Simulation summary

* KSbS2 (No. 166): LDA elastic stiffness constant C33 78.01 GPa, elastic stiffness constant C44 34.66 GPa, ν (Hill average) 0.269, aggregate compressional wave velocity VP 4.823 km s⁻¹, shear sound speed (polycrystalline) 2.711 km s⁻¹, elastic-constant Debye temperature TD 308.1 K
* 3C-SiC (No. 216): PBEsol bulk modulus 221 GPa; vs lab value: bulk modulus = 227 GPa (3C, Raman)
* TiPbO3 (No. 99), +3.6% (001) biaxial strain: r2SCAN strain energy per atom 15.42 meV per atom, average in-plane stress (tensile positive) 6.426 GPa
* Mo7WN8 (No. 187), (0001) plane strained biaxially by +1.6%, remaining dimensions unchanged: PBE mean nearest-neighbour distance 2.179 Å, shortest center-to-vertex distance in the W coordination polyhedron 2.154 Å, longest W–X distance (X = first-shell neighbor) 2.154 Å
* PbCsBr2Cl (No. 123), -0.8% (100) biaxial strain: PBEsol0 computed Eg 3.10 eV; vs lab value: unstrained PbCsBr2Cl (alloy, Pnma): band gap = 2.59 eV
* TiS (No. 194), uniaxial [0001] strain of +1%, laterally clamped: MS2 computed Eg 0.00 eV
* 1T-SnSSe: LDA computed Eg 0.60 eV; vs lab value: SnSSe (alloy, P-3m1): band gap = 1.59 eV (nanostructure, diffuse reflectance)
* AlLuLa2O6 (No. 148): HSE06 computed Eg 6.36 eV
* GeSb2Te4, sheet: PBE (remark: doubtful) E_vac − E_CBM 4.25 eV
* Mg6WTeO12 (R-3): r2SCAN volume 10.9 A^3/atom
* Ni2AgBaF7 (No. 74): PBE+U volume 14.7 A^3/atom
* GeGaSbS4 (R3m): LDA formation energy from the elements -0.43 eV/atom
* GeSi3O8 (No. 71): PBE0@PBE computed direct gap Eg,dir 6.637 eV
* TiW3S2Se6 (No. 156): PBE+D3(BJ) volume 19.4 A^3/atom
* TaScMg2O6 (No. 25): SCAN volume 13.5 A^3/atom
* Al2YInN4 (No. 111): PBEsol bulk modulus 155 GPa
* Mg3Se2Te (No. 164): PET-OMat-S (machine-learned potential) bulk modulus 55 GPa
* wurtzite CdTe (No. 186), relaxed from Cmc2_1: PBEsol+D3(BJ) elastic-constant Debye temperature TD 145.5 K; vs lab value: CdTe (F-43m): Debye temperature = 160 K (calorimetric, limit T to 0 K)
* Al6Fe3Ca3Ba2 (No. 160): PBE a-axis length 5.642 Å, unit cell dimension c 35.37 Å
* Tl3AsO3 (No. 160): PBEsol (remark: doubtful: the cell is unstable against strain in DFT) elastic stiffness constant C11 21.06 GPa, elastic stiffness constant C12 30.03 GPa, elastic stiffness constant C13 11.97 GPa, elastic stiffness constant C33 38.75 GPa, elastic stiffness constant C44 -5.38 GPa
* SiSn (No. 13): optB88-vdW (remark: doubtful: it includes the strain energy of another functional's geometry) formation energy from the elements 0.32 eV/atom
* In5PAs4 (No. 119), +4.5% (001) biaxial strain: PBE a-axis length 4.544 Å, unit cell dimension c 29.12 Å, theoretical density 4.996 g/cm³, mean nearest-neighbour distance 2.693 Å, shortest center-to-vertex distance in the In coordination polyhedron 2.654 Å, longest In–X distance (X = first-shell neighbor) 2.712 Å
* Ga5As3Sb2 (No. 160), +3.6% (11-20) biaxial strain: PBEsol volume 26.3 A^3/atom
* Fe4NbSc (No. 187), external pressure of 5 GPa: PBE computed Eg 0.00 eV